DFT results

DFT-PBEsol run on HfInSn (space group Cmcm) finished: cell volume per atom = 21.7 Å^3/atom
DFT-r2SCAN run on MoWPt4 (space group C2/m), -0.8% biaxial strain in the (100) plane finished: cell volume per atom = 15.0 Å^3/atom
DFT-PBEsol run on Ta4Pd3Pt (space group Fmm2) finished: cell volume per atom = 15.8 Å^3/atom
DFT-PBEsol run on Li2Ti3NbO8 (space group P4332) finished: cell volume per atom = 10.7 Å^3/atom
r²SCAN+rVV10 run on C12H12Br4CuN2 (space group P-1), +0.8% biaxial strain in the (100) plane finished: cell volume per atom = 12.0 Å^3/atom; vs measured: unstrained C12H12Br4CuN2 (P-1): volume 12.62 Å³/atom (120 K, diffraction)
DFT-HSE06 run on MgZrF6 (space group P4/mmm), +2.4% biaxial strain in the (001) plane finished: cell volume per atom = 17.5 Å^3/atom
DFT-HSE06 run on MnFeCd (space group Pnma) (remark: doubtful) finished: cell volume per atom = 17.2 Å^3/atom
DFT-r2SCAN run on NbAs (space group I41md) finished: cell volume per atom = 17.6 Å^3/atom; vs measured: volume 17.39 Å³/atom (diffraction)
rev-vdW-DF2 run on SnGeSe3 (space group P-31m) finished: cell volume per atom = 26.0 Å^3/atom
GFN1-xTB (tight binding) run on PtPd7 (space group Cmmm), -1.5% uniaxial strain along [001] finished: cell volume per atom = 16.0 Å^3/atom
SevenNet-l3i5 (machine-learned potential) run on Ca2NbIrO6 (space group Fm-3m) finished: cell volume per atom = 12.7 Å^3/atom
MACE-MPA-0+D3(BJ) (machine-learned potential) run on La3Y2LuO9 (space group P3m1) finished: cell volume per atom = 14.7 Å^3/atom